We ran hybrid DFT (HSE06) on MoW3S8 (R3m) (-1.5% biaxial strain in the (0001) plane) and found that its calculated VBM–CBM gap is 1.50 eV. When Mo0.25W0.75S2 (R3m) is measured, the band gap is 2.27 eV (nanostructure, 1 layer, 295 K, scanning tunnelling spectroscopy).
When monoclinic Sn3GeO4 (Cm, monoclinic) is calculated with DFT-PBE, the calculated VBM–CBM gap is 0.44 eV.
We ran HSE06@PBE on wurtzite CdSe (P63mc) (+3% uniaxial strain along [11-20], other dimensions held) and found that its calculated VBM–CBM gap is 1.43 eV. Experiment gives unstrained CdSe (P63mc) a band gap of 1.74 eV (300 K).
When monoclinic CuCrO2 (C2/m, monoclinic) is calculated with DFT-PBEsol, the calculated VBM–CBM gap is 1.15 eV. Experiment gives CuCrO2 (R-3m) a band gap of 3.2 eV.
When orthorhombic TiSiO4 (Cmmm, orthorhombic) (+2% uniaxial strain along [001]) is calculated with TASK, the calculated VBM–CBM gap is 1.92 eV.
When berndtite (SnS2) (P-3m1, trigonal) (-0.8% biaxial strain in the (0001) plane) is calculated with hybrid DFT (HSE06), the calculated VBM–CBM gap is 1.97 eV. In the lab, unstrained SnS2 (2H, P-3m1) shows a band gap of 2.2 eV (indirect).
We ran WC+SOC on cubic NaIn3 (Pm-3m, cubic) (on the lattice of NaPb3) and found that its calculated VBM–CBM gap is 0.00 eV.
We ran DFT (LDA) on cubic Rb3Bi (+0.75% uniaxial strain along [111]) (remark: doubtful: the gap is so narrow that the bands may be crossed or inverted) and found that its calculated VBM–CBM gap is 0.07 eV.
When CaZnC2O6 (R-3) is calculated with DFT-PBEsol, the calculated VBM–CBM gap is 4.00 eV.
When trigonal GaAlN2 (P3m1, trigonal) (P3m1 order with 17% unlike pairs) is calculated with hybrid DFT (HSE06), the calculated VBM–CBM gap is 3.73 eV.
When orthorhombic Rb2NiTe2 (Immm, orthorhombic) (+1% uniaxial strain along [010]) is calculated with PBE0, the calculated VBM–CBM gap is 2.06 eV.
When α-GaPO4 (P3_121, trigonal) (+4.5% shear strain between [1-100] and [0001]) is calculated with DFT-PBE, the calculated VBM–CBM gap is 4.37 eV. Experimentally, unstrained GaPO4 (P3121) has a band gap of 7.1 eV.
We ran HSE06@PBE on löllingite-type RuAs2 (+2.4% biaxial strain in the (001) plane, other dimensions held) and found that its calculated VBM–CBM gap is 0.98 eV. Experiment gives unstrained RuAs2 (Pnnm) a band gap of 0.69 eV (powder, temperature-dependent resistivity).
We ran PBE0 on orthorhombic CuTaS3 (Pnma, orthorhombic) (remark: doubtful: the step to a band edge, which was taken from another method's bands, may not hold here) and found that its calculated VBM–CBM gap is 1.64 eV. Experimentally, it has an optical gap of 1.0 eV (roughly, at an unstated temperature, by diffuse reflectance, on a powder).
When Sn2S3Se (Imm2) is calculated with HSE06@PBE, the calculated VBM–CBM gap is 1.45 eV.
We ran DFT (r2SCAN) on Li2Cu2NCl (Immm) (+0.5% biaxial strain in the (010) plane) and found that its calculated VBM–CBM gap is 2.02 eV.
We ran HSE06@PBE on trigonal GaAlAs2 (P3m1, trigonal) and found that its calculated VBM–CBM gap is 1.31 eV.
When rhombohedral GaAlO3 (R3c, rhombohedral) (+2.4% uniaxial strain along [0001], other dimensions held) is calculated with PBE0@PBE, the calculated VBM–CBM gap is 6.17 eV. Experimentally, GaAlO3 (alloy, R-3c) has a band gap of 6.45 eV (film, XPS energy-loss onset).
We ran HSE06@PBE on trigonal MgZn3O4 (P3m1, trigonal) (-3% biaxial strain in the (0001) plane) and found that its calculated VBM–CBM gap is 2.80 eV. Experiment gives MgZn3O4 (alloy, P63mc) a band gap of 3.83 eV (film, optical absorption).
We ran PBEsol0 on InAlN2 (Cm) and found that its calculated VBM–CBM gap is 3.00 eV. Experiment gives Al0.5In0.5N (alloy, wurtzite, P63mc) an optical gap of 2.56 eV (film, sputtered on sapphire, degenerate n-type 10^20-10^21 cm-3, Burstein-Moss shifted).
When an isolated sheet of BiSb3Se6 is calculated with DFT (r2SCAN), the calculated VBM–CBM gap is 0.83 eV.
We ran optB88-vdW on tetragonal Au4SbAs (P4mm, tetragonal) (on the lattice of Cu4SbAs) and found that its calculated VBM–CBM gap is 0.00 eV.
When rhombohedral MgZnO2 (R3m, rhombohedral) is calculated with PBE0@PBE, the calculated VBM–CBM gap is 4.19 eV. Measurements on Mg0.5Zn0.5O (alloy) find a band gap of 4.5 eV (film, metastable solid solution).
When trigonal Ga2AlP2As (P3m1, trigonal) (+2% uniaxial strain along [1-100], other dimensions held) is calculated with HSE06@PBE, the calculated VBM–CBM gap is 2.10 eV.